Simulation summary

At the HSEsol level, a two-dimensional crystal of magnesium alanate (MgAl₂H₈) (space group P3̄m1) (2 layers) shows a calculated smallest direct gap of 6.051 eV.
According to CHGNet 0.3.0 (machine-learned potential), the (010) NiCoF₄ surface (space group Cmmm) (6.7 Å film) has a surface energy σ of 0.38 J/m^2.
At the RPBE level, the (001) facet of dicobalt carbide (Co₂C) (space group Pnnm) (5.7 Å film) shows a vacuum work function of 4.39 eV.
At the DFT-PBEsol level, the (112̄0) facet of magnesium tin nitride (MgSnN₂) (space group P3m1) (6.8 Å film) shows a calculated smallest direct gap of 0.455 eV. Measurements on bulk MgSnN2 (alloy, Fm-3m) find a band gap of 2.3 eV.
According to DFT-PBEsol, neutral Li at an interstitial site in aluminum fluoride (AlF₃) (space group Pm3̄m) (32-atom cell, F-rich) has a formation enthalpy of 2.27 eV.
According to DFT-r2SCAN, Rh₂YGe₂ (space group I4/mmm) has an a-axis length of 4.109 Å and a lattice constant c of 10.30 Å. In experiments on Rh2YGe2 (I4/mmm), a = 4.103, c = 10.207 Å (diffraction).
According to DFT-PBE, Bi substituting for Ti in TiSiC2 (space group R3m) (1 in 7) has an a-axis length of 3.208 Å, a lattice constant c of 16.38 Å, an average distance from the dopant site to its 4 nearest neighbors of 2.247 Å and a relative variation of the volume per atom of 2.766 %.
At the DFT (LDA) level, a Ga dopant on a Si site (site 6 of 7) in NbSi₇C₈ (space group P3m1) (14.3% Ga) shows an a-axis length of 3.110 Å.
At the DFT-PBE level, Al3InP4 (space group P-43m) shows a mass density of 3.003 g/cm^3, a mean nearest-neighbour distance of 2.414 Å, an a-axis length of 5.612 Å, an average distance from In to its 4 nearest neighbors of 2.540 Å and an average distance from Al to its 4 nearest neighbors of 2.396 Å.
According to DFT-PBE, Ni₅MnCo₆Fe₄ (space group Fmmm) has an average DOS within approximately ±0.4 eV of the Fermi level of 1.008 states/eV per atom, a spin polarization P close to the Fermi level of -40.34 % and a maximum site-projected spin moment of 2.777 μ_B.
At the PBE+D3 level, the (11-20) surface of Al2AsBi (space group P3m1) (6.4 Å film) shows a valence band maximum below the vacuum level of 4.67 eV.
According to DFT-PBE, the (110) surface of Cs2BrI (space group P4/mmm) (15.5 Å film) has a valence band maximum below the vacuum level of 5.04 eV.
According to HSE06@PBE, the (112̄0) facet of sodium bismuth sulfide (NaBiS₂) (space group R3̄m) (8.0 Å film) has an electron affinity χ of 2.69 eV.
At the DFT-PBE level, Li2Fe2PSb (space group P4mm) (remark: doubtful: the average over energy may be far from the value at the Fermi level itself, and can even change the other way) shows an average DOS within approximately ±0.4 eV of the Fermi level of 0.574 states/eV per atom.
At the optB86b-vdW level, the (001) NiCoSi₂ surface (space group P2₁) (8.9 Å film) (remark: doubtful: it includes the strain energy of another functional's geometry) shows a surface energy σ of 1.58 J/m^2.
At the DFT-PBEsol level, a neutral Hf vacancy in ordered Hf₀.₅Zr₀.₅N (space group P4/mmm) (under +1% of biaxial strain in the (001) plane, 32-atom cell) shows an average displacement of first-nearest-neighbor atoms away from the defect site of 0.078 Å and a maximum atomic displacement in the host lattice of 0.082 Å.
According to DFT-r2SCAN, the (100) CoRuSi₂ surface (space group P2₁) (13.8 Å film) has an average DOS within approximately ±0.2 eV of the Fermi level of 0.336 states/eV per atom, a spin polarization P close to the Fermi level of 7.66 % and a maximum site-projected spin moment of 0.988 μ_B.
According to RPBE, CdHg5S6 (space group Pm) has a calculated E_gap of 0.00 eV.
At the DFT-PBE level, TiHfPbSrO₆ (space group Pmmm) (remark: doubtful: it includes the strain energy of another functional's geometry) shows an energy of mixing ΔE_mix (reference states: Sr₂HfTiO₆ and Pb₂HfTiO₆, both in space group P4/mmm) of -1.186 meV atom⁻¹.
At the PET-OMat-S (machine-learned potential) level, CoPt₃Si₄ (space group Cmc2₁) shows a volume per atom of 14.4 Å3/atom.
At the optB88-vdW level, the (100) ordered PtGe₀.₅Si₀.₅ surface (space group Pmma) (4.9 Å film) (remark: doubtful: it includes the strain energy of another functional's geometry) shows a surface energy σ of 0.70 J/m^2.
According to HSE06@PBE, O substituting for Cl (site 2 of 4) in BaMgF2Cl2 (space group Cm) (1 in 8) (remark: doubtful) has a calculated widest gap in the density of states around EF of 3.574 eV.
At the DFT-PBE level, the (101̄0) α-PbMgNa₂ surface (17.8 Å film) shows a surface energy σ of 0.59 J/m^2.
At the DFT-PBEsol level, a neutral Zn-on-Mg antisite (site 2 of 2) in Mg3ZnO4 (space group R-3m) (32-atom cell) shows an average displacement of first-nearest-neighbor atoms away from the defect site of 0.026 Å and a maximum atomic displacement in the host lattice of 0.026 Å.